Simulation summary

formula & symmetry & lab value & theory & result \\
\hline
Al$_2$Ir & I4/mmm & - & r²SCAN & crystal density 9.634 g cm⁻³; average distance from each atom to its closest neighbor 2.622 Å; lattice parameter along the a axis 3.243 Å; unit-cell edge length c 8.072 Å; mean distance d$_{avg}$ of the 14 nearest atoms from the Ir site 2.824 Å \\
Cd$_4$MnS$_5$ & P3m1 & - & PBE & crystal density 4.361 g cm⁻³; average distance from each atom to its closest neighbor 2.523 Å; lattice parameter along the a axis 4.161 Å; unit-cell edge length c 33.77 Å; mean distance d$_{avg}$ of the 4 nearest atoms from the Cd site 2.563 Å \\
Co$_2$Si$_6$V & P$\bar{3}$m1 & - & PBE & crystal density 4.548 g cm⁻³; average distance from each atom to its closest neighbor 2.318 Å; lattice parameter along the a axis 3.651 Å; unit-cell edge length c 10.67 Å; mean distance d$_{avg}$ of the 8 nearest atoms from the V site 2.593 Å \\
GaN$_2$Y & P3m1 & - & PBEsol & crystal density 5.303 g cm⁻³; average distance from each atom to its closest neighbor 2.019 Å; lattice parameter along the a axis 3.518 Å; unit-cell edge length c 5.452 Å; mean distance d$_{avg}$ of the 4 nearest atoms from the Y site 2.194 Å \\
CCr$_2$FeSn & P4/mmm & - & PBE & crystal density 7.918 g cm⁻³; average distance from each atom to its closest neighbor 2.121 Å; lattice parameter along the a axis 3.971 Å; unit-cell edge length c 3.865 Å; mean distance d$_{avg}$ of the 2 nearest atoms from the Cr site 1.985 Å \\
CsCl-type AuTi & - & a = 3.254 Å (diffraction) & PBEsol & crystal density 12.11 g cm⁻³; average distance from each atom to its closest neighbor 2.794 Å; lattice parameter along the a axis 3.226 Å; mean distance d$_{avg}$ of the 8 nearest atoms from the Au site 2.794 Å \\
NaPSe$_2$ & C2/m & - & r²SCAN & crystal density 3.319 g cm⁻³; average distance from each atom to its closest neighbor 2.443 Å; lattice parameter along the a axis 8.534 Å; unit-cell parameter b 8.378 Å; unit-cell edge length c 6.005 Å; lattice parameter β (conventional cell) 98.95 ° \\
O$_2$Sn & Fd$\bar{3}$m & O2Sn (cassiterite, P42/mnm): density 6.99 g/cm³ (gem-quality mineral) & PBEsol & crystal density 2.898 g cm⁻³; average distance from each atom to its closest neighbor 1.914 Å; lattice parameter along the a axis 8.840 Å; mean distance d$_{avg}$ of the 4 nearest atoms from the Sn site 1.914 Å \\
V2SSe2Te & P3m1 & - & PBE+D3(BJ) & crystal density 5.901 g cm⁻³; average distance from each atom to its closest neighbor 2.471 Å; lattice parameter along the a axis 3.303 Å; unit-cell edge length c 12.49 Å; mean distance d$_{avg}$ of the 6 nearest atoms from the V site 2.503 Å \\
Hg5SSe2Te2 & R3m & - & PBEsol & crystal density 7.938 g cm⁻³; average distance from each atom to its closest neighbor 2.667 Å; lattice parameter along the a axis 4.406 Å; unit-cell edge length c 54.06 Å; mean distance d$_{avg}$ of the 4 nearest atoms from the Hg site 2.704 Å \\
CaFe$_4$MgO$_8$ & R3m & - & PBE & crystal density 4.349 g cm⁻³; average distance from each atom to its closest neighbor 1.973 Å; lattice parameter along the a axis 5.967 Å; unit-cell edge length c 15.44 Å; mean distance d$_{avg}$ of the 4 nearest atoms from the Mg site 1.998 Å \\
YLuSc2O6 & P-6m2 & - & PBE & crystal density 5.535 g cm⁻³; average distance from each atom to its closest neighbor 2.110 Å; lattice parameter along the a axis 3.550 Å; unit-cell edge length c 24.73 Å; mean distance d$_{avg}$ of the 6 nearest atoms from the Lu site 2.271 Å \\
Ga$_2$O$_3$ & Pbcn & Ga2O3 (α (corundum type), R-3c): density 6.4762 g/cm³ (297 K, X-ray density) & r²SCAN & crystal density 6.586 g cm⁻³; average distance from each atom to its closest neighbor 1.941 Å; lattice parameter along the a axis 7.363 Å; unit-cell parameter b 5.011 Å; unit-cell edge length c 5.124 Å; mean distance d$_{avg}$ of the 6 nearest atoms from the Ga site 2.012 Å \\
Al$_4$CdMgO$_8$ & F$\bar{4}$3m & - & PBEsol & crystal density 4.390 g cm⁻³; average distance from each atom to its closest neighbor 1.944 Å; lattice parameter along the a axis 8.261 Å; mean distance d$_{avg}$ of the 4 nearest atoms from the Cd site 2.074 Å \\
C$_4$PbSi$_4$Sn & Imm2 & - & PBE & crystal density 5.670 g cm⁻³; average distance from each atom to its closest neighbor 2.044 Å; lattice parameter along the a axis 3.163 Å; unit-cell parameter b 18.68 Å; unit-cell edge length c 4.820 Å; mean distance d$_{avg}$ of the 2 nearest atoms from the Pb site 2.744 Å \\
CaCu2PbSe4 & I-4 & - & PBEsol & crystal density 5.462 g cm⁻³; average distance from each atom to its closest neighbor 2.490 Å; lattice parameter along the a axis 5.921 Å; unit-cell edge length c 11.97 Å; mean distance d$_{avg}$ of the 4 nearest atoms from the Pb site 2.745 Å \\
Sn4C3Ge & P3m1 & - & rVV10 & crystal density 6.145 g cm⁻³; average distance from each atom to its closest neighbor 2.284 Å; lattice parameter along the a axis 3.761 Å; unit-cell edge length c 12.87 Å; first-shell ⟨d⟩ at the Sn site 2.268 Å \\
CdS$_5$TeZn$_5$ & P3m1 & - & PBE & crystal density 4.483 g cm⁻³; average distance from each atom to its closest neighbor 2.408 Å; lattice parameter along the a axis 3.959 Å; unit-cell edge length c 19.85 Å; mean distance d$_{avg}$ of the 4 nearest atoms from the Cd site 2.695 Å \\
HfSeTe & P$\bar{6}$m2 & - & PBE+D3(BJ) & crystal density 8.072 g cm⁻³; average distance from each atom to its closest neighbor 2.788 Å; lattice parameter along the a axis 3.715 Å; unit-cell edge length c 13.26 Å; mean distance d$_{avg}$ of the 6 nearest atoms from the Hf site 2.788 Å \\
HfS$_4$Zr & Cmmm & - & r²SCAN & crystal density 4.816 g cm⁻³; average distance from each atom to its closest neighbor 2.519 Å; lattice parameter along the a axis 8.587 Å; unit-cell parameter b 8.594 Å; unit-cell edge length c 3.719 Å; mean distance d$_{avg}$ of the 3 nearest atoms from the S site 2.545 Å \\
Ge$_2$HfO$_8$Zr & P2 & - & r²SCAN & crystal density 6.999 g cm⁻³; average distance from each atom to its closest neighbor 1.914 Å; lattice parameter along the a axis 4.648 Å; unit-cell parameter b 5.512 Å; unit-cell edge length c 5.028 Å; lattice parameter β (conventional cell) 90.58 ° \\
HfO$_5$W & Pmn2$_1$ & - & PBEsol & crystal density 7.430 g cm⁻³; average distance from each atom to its closest neighbor 1.893 Å; lattice parameter along the a axis 3.834 Å; unit-cell parameter b 3.903 Å; unit-cell edge length c 13.21 Å; first-shell ⟨d⟩ at the Hf site 1.966 Å \\
Pb2Zn2S3Se & P3m1 & - & PBEsol & crystal density 5.688 g cm⁻³; average distance from each atom to its closest neighbor 2.516 Å; lattice parameter along the a axis 3.971 Å; unit-cell edge length c 15.40 Å; mean distance d$_{avg}$ of the 4 nearest atoms from the Zn site 2.396 Å \\
GaIn$_3$N$_4$ & P$\bar{4}$3m & - & PBEsol & crystal density 6.772 g cm⁻³; average distance from each atom to its closest neighbor 2.043 Å; lattice parameter along the a axis 4.867 Å; mean distance d$_{avg}$ of the 4 nearest atoms from the N site 2.110 Å \\
IN$_2$PTa$_2$ & Pc & - & PBE & crystal density 7.293 g cm⁻³; average distance from each atom to its closest neighbor 2.247 Å; lattice parameter along the a axis 9.052 Å; unit-cell parameter b 5.234 Å; unit-cell edge length c 5.267 Å; lattice parameter β (conventional cell) 91.82 ° \\
AlCdInO4 & R3m & - & LDA & crystal density 6.317 g cm⁻³; average distance from each atom to its closest neighbor 1.980 Å; lattice parameter along the a axis 3.290 Å; unit-cell edge length c 26.77 Å; mean distance d$_{avg}$ of the 5 nearest atoms from the Al site 1.882 Å \\
Cd$_3$Cu$_2$MgO$_6$ & P31m & - & r²SCAN & crystal density 5.846 g cm⁻³; average distance from each atom to its closest neighbor 2.001 Å; lattice parameter along the a axis 5.920 Å; unit-cell edge length c 5.471 Å; mean distance d$_{avg}$ of the 4 nearest atoms from the Cu site 2.001 Å \\
ε-FeSi-type NiSi & - & NiSi (Pnma): density 5.92 g/cm³ & PBEsol & crystal density 6.468 g cm⁻³; average distance from each atom to its closest neighbor 2.341 Å; lattice parameter along the a axis 4.467 Å; mean distance d$_{avg}$ of the 13 nearest atoms from the Ni site 2.559 Å \\
rhombohedral NaNbO$_3$ & R3c & a = 5.481, c = 13.685 Å (12 K, neutron powder diffraction); NaNbO3 (natroniobite): density 4.4 g/cm³ (natural mineral) & PBE & crystal density 4.413 g cm⁻³; average distance from each atom to its closest neighbor 2.003 Å; lattice parameter along the a axis 5.544 Å; unit-cell edge length c 13.90 Å; shortest Nb–X distance (X any atom) 1.892 Å \\
SnWO5 & Pmn21 & - & PBEsol & crystal density 6.445 g cm⁻³; average distance from each atom to its closest neighbor 1.886 Å; lattice parameter along the a axis 3.797 Å; unit-cell parameter b 3.859 Å; unit-cell edge length c 13.45 Å; mean distance d$_{avg}$ of the 5 nearest atoms from the Sn site 2.020 Å \\
AgInO & Cmme & - & LDA & crystal density 7.706 g cm⁻³; average distance from each atom to its closest neighbor 2.130 Å; lattice parameter along the a axis 6.720 Å; unit-cell parameter b 8.642 Å; unit-cell edge length c 3.543 Å; mean distance d$_{avg}$ of the 2 nearest atoms from the Ag site 2.081 Å \\
Ga$_3$InN$_4$ & Amm2 & - & PBEsol & crystal density 6.380 g cm⁻³; average distance from each atom to its closest neighbor 1.968 Å; lattice parameter along the a axis 3.261 Å; unit-cell parameter b 6.543 Å; unit-cell edge length c 9.270 Å; mean distance d$_{avg}$ of the 4 nearest atoms from the N site 2.004 Å \\